DFT results

Ni2Mg (space group Pnma, #62) by DFT-PBEsol -> volume 12.3 Å³/atom [experiment: Ni2Mg (P63/mmc): volume 13.29 Å³/atom (diffraction)]